Simulation summary

Ta3Sb2 (space group R-3m) by DFT (PBEsol) -> N(E) within ~0.2 eV of EF 0.602 states/eV per atom, arithmetic mean of the Voigt and Reuss shear moduli 45.84 GPa, Hill-averaged Young's modulus 124.1 GPa, second-order elastic constant C11 255.9 GPa, second-order elastic constant C12 127.8 GPa, second-order elastic constant C13 74.72 GPa
Li2PtO3 (space group C2/m) by HSE06 hybrid DFT -> calculated Eg (direct) 3.811 eV; vs measured: band gap = 2.3 eV (UV-visible reflectance)
Mg2HfO4 (space group Imma) by HSE06 hybrid DFT -> calculated Eg (direct) 5.963 eV
FeRu3Ga12 (space group Amm2) by DFT (PBEsol) -> arithmetic mean of the Voigt and Reuss shear moduli 69.47 GPa, Hill-averaged Young's modulus 174.9 GPa, maximum phonon frequency at Γ (simulation cell) 328.2 cm^-1, ΔE_mix vs. P42/mnm FeGa3 and P42/mnm RuGa3 4.478 meV atom⁻¹, Poisson's ratio (Hill) 0.259, longitudinal sound velocity vl (polycrystalline) 5.388 km s⁻¹